[DFT (PBEsol)] CaO₆SnTi₂ (P4/mmm): cell volume per atom = 11.6 Å³ per atom
[AM05] HfN₂W (P4/mmm): cell volume per atom = 10.5 Å³ per atom
[PET-OMat-S (machine-learned potential)] FeMn₄Ni₅ (P4/mmm): cell volume per atom = 12.1 Å³ per atom
[GFN1-xTB (tight binding)] CoNiSi4 (R-3m), +3% uniaxial strain along [0001]: cell volume per atom = 14.3 Å³ per atom
[MACE-MPA-0 (machine-learned potential)] HfO₆Sc₂Sr (R32): cell volume per atom = 12.9 Å³ per atom
[DFT (PBEsol)] Li₂NbO₆Ta (R3), uniaxially strained by -3% along [112̄0]: cell volume per atom = 10.3 Å³ per atom
[DFT (PBEsol)] CGe₄Si₅ (Imm2): cell volume per atom = 18.5 Å³ per atom
[optB88-vdW] CaClF (P4/nmm), +1.5% biaxial strain parallel to (001): cell volume per atom = 17.5 Å³ per atom; vs experiment: unstrained CaClF (P4/nmm): volume = 17.23 Å³/atom (diffraction)
[DFT (PBE)] AsIZn₂ (R3̄m): cell volume per atom = 23.3 Å³ per atom
[DFT-LDA] CrAsO4 (Cmcm) (remark: not the ground state): cell volume per atom = 10.6 Å³ per atom
[DFT (PBEsol)] InSn (P3m1): cell volume per atom = 25.9 Å³ per atom
[DFT-LDA] 2H-WSSe (P63mc): cell volume per atom = 18.2 Å³ per atom
[EAM (force field)] MoNiTi₂ (P4/mmm): cell volume per atom = 15.5 Å³ per atom
[DFT (PBEsol)] AsGa₂Sb (P4̄m2), pressurized to 1 GPa: cell volume per atom = 25.3 Å³ per atom
[DFT (r2SCAN)] Cu2In3 (C2/m), at 2.5 GPa: cell volume per atom = 18.7 Å³ per atom
[DFT-LDA] HgZnTe2 (P-4m2): cell volume per atom = 30.5 Å³ per atom
[WC] HfTa₂ (Fd3̄m): cell volume per atom = 19.5 Å³ per atom
[DFT-LDA] PPdTe (Cm), uniaxially strained by -1% along [100]: cell volume per atom = 19.2 Å³ per atom
[DFT (PBEsol)] fcc Pd: cell volume per atom = 14.6 Å³ per atom; vs experiment: volume = 14.71 Å³/atom (diffraction)
[DFT (PBE)] As₃GaIn₂ (P3m1), ordered P3m1 structure with 33% unlike-atom pairs: cell volume per atom = 27.7 Å³ per atom
[DFT-LDA] Co₂Fe₂Pd (I4mm): cell volume per atom = 11.3 Å³ per atom
[DFT (PBEsol)] Ge₂HfO₈Zr (I4̄): cell volume per atom = 10.3 Å³ per atom
[PET-OMAD-S+D3(BJ) (machine-learned potential)] BaHf₂O₆Sr (P4/mmm), uniaxially strained by +1% along [110]: cell volume per atom = 13.9 Å³ per atom
[rev-vdW-DF2] MoTaTe₄ (P6̄m2): cell volume per atom = 26.1 Å³ per atom